PET-OMAD-S (machine-learned potential) run on CaIn3Pd4 (Im-3m) finished: mean atomic volume = 17.7 Å³/atom
PET-MAD-S 1.6 (machine-learned potential) run on PtPd2Zn (Pmmm) finished: θD from the mean sound velocity = 267.3 K
PET-OMat-S (machine-learned potential) run on inverse Heusler Mn2RuSn (#216) finished: minimum optical phonon frequency ω_min at the Γ point (imaginary modes negative) = 146.1 cm⁻¹
PBEsol+D3(BJ) run on CdSe (P42/mnm) finished: mean atomic volume = 28.5 Å³/atom [experimental value: CdSe (P63mc): volume = 28.05 Å³/atom (diffraction)]
r2SCAN meta-GGA run on Nb3As (#223) finished: mean atomic volume = 16.8 Å³/atom [experimental value: Nb3As (P42/n): volume = 17.22 Å³/atom (diffraction)]
r2SCAN meta-GGA run on HfGe3Si2N8 (R3m) finished: harmonic mean of the directional hole effective masses = 0.693 m₀
DFT (PBEsol) run on Ca4La2AlInO2 (#139) finished: bulk modulus B = 61 GPa
r2SCAN+D4+SOC run on Ag2O3 (Fdd2), +1.5% uniaxial strain along [001] finished: E_strain = 0.324 meV/atom, uniaxial stress (+ tensile, − compressive) = 0.577 GPa
r2SCAN meta-GGA run on SnGe8Pb3 (#25), at 1 GPa finished: mean atomic volume = 27.7 Å³/atom
DFT (PBEsol) run on Sc2O2Se (P-3m1) finished: long-wavelength index of refraction (isotropic average) = 2.705
PET-MAD-S 1.6 (machine-learned potential) run on Au4Si (#229) finished: ΔHf = 0.01 eV atom⁻¹
HSE06 hybrid DFT run on Bi2O2Se (I4/mmm), +1% uniaxial strain along [001] finished: computed band gap Eg = 1.20 eV
HSE12 run on Lu2Se3 (#11) finished: computed band gap Eg = 1.82 eV
DFT (PBEsol) run on In3PAs2 (#25) finished: minimum optical phonon frequency ω_min at the Γ point (imaginary modes negative) = 40.09 cm⁻¹, direction-averaged lattice contribution to the thermal conductivity at 300 K = 24.41 W/m-K, average κL at 300 K (isotopically pure) = 24.45 W/m-K
r2SCAN meta-GGA run on RuAsP (#31), +3% biaxial strain in the (001) plane, other dimensions held finished: computed Eg^dir = 0.930 eV
evGW0@r2SCAN run on LiO2Cl (#63), at 2 GPa finished: computed Eg^dir = 7.558 eV